TaWMoN3 (space group R3), -0.75% biaxial strain in the (0001) plane; PET-MAD-S 1.6 (machine-learned potential); strain energy: 2.031 meV/atom; half-trace of the in-plane stress tensor (compression negative): -4.194 GPa
Sn3C (space group R3m); DFT-PBE; density ρ: 6.438 g/cm^3; average nearest-neighbour interatomic distance: 2.385 Å; a-axis lattice constant: 3.483 Å; unit-cell parameter c: 27.11 Å; first-shell ⟨d⟩ at the Sn site: 2.769 Å
NSc (space group P-6m2, hexagonal); DFT-PBEsol; energy difference ΔE vs. the rock salt (B1) structure: 525.7 meV/atom
AgTi₂ (space group I4/mmm, tetragonal); DFT-PBEsol; atomic volume: 17 Å³ per atom
Al₂N₅Sc₃ (space group C2/m, monoclinic), -1.5% equibiaxial strain in (100); DFT-r2SCAN; effective mass of electrons: 0.34 m0
MoNb₂O₈V (space group Pm, monoclinic), +2% [100] uniaxial strain; DFT-r2SCAN; net magnetic moment μ: 0.3 μ_B/atom
MnGaS2I (space group P2/m); DFT-PBE; reciprocal of the direction-averaged inverse hole effective mass: 0.416 m0; largest local spin magnetic moment μ_spin: 4.353 μB
GaInTe₂ (space group R3m, rhombohedral); PET-OMAD-S+D3(BJ) (machine-learned potential) (remark: without LO-TO splitting); highest optical phonon frequency at Γ: 248 cm-1
Mo₂Se₃Te (space group P3m1, trigonal), +1.6% equibiaxial strain in (0001); GW (G₀W₀@PBEsol); calculated energy gap: 0.9 eV [observed: Mo2Se3Te (alloy, P63/mmc): optical gap 1.42 eV (1 layer, photoluminescence peak)]
β-CK₂O₃ (space group C2/c, monoclinic); DFT-PBE (remark: doubtful); reciprocal of the direction-averaged inverse hole effective mass: 4.405 m0
HfO₆Pb₂Ti (space group P4/mmm, tetragonal); AM05; calculated minimum direct band gap: 1.649 eV
Ga3Se2S, sheet, +3% biaxial strain in its plane; AM05; calculated minimum direct band gap: 1.493 eV
Ti2MoNi (space group Fm-3m); DFT-PBEsol; density of states within about 0.2 eV of the Fermi energy: 0.535 states/eV per atom; Fermi velocity averaged over the Fermi surface: 3.469 10⁵ m/s
B3As2Sb (space group P3m1), -1.6% uniaxial strain along [0001]; DFT-PBEsol; atomic volume: 15 Å³ per atom
In3Ga4Sb7 (space group R3m); DFT-PBEsol; formation energy from the elements: -0.1 eV/atom
Fe₂TaTi (space group Fm-3m, cubic); DFT-PBEsol; θD^el: 385.1 K